Computed values

| Compound | Space group | Method | Result | experiment |
|---|---|---|---|---|
| Mn2CoNi | Cmmm | rev-vdW-DF2 | magnetic moment per atom 0.6 μB/atom | - |
| 2H-Ag | - | r²SCAN-L | atomic volume 18 Å³ per atom | volume = 17.81 Å³/atom (diffraction) |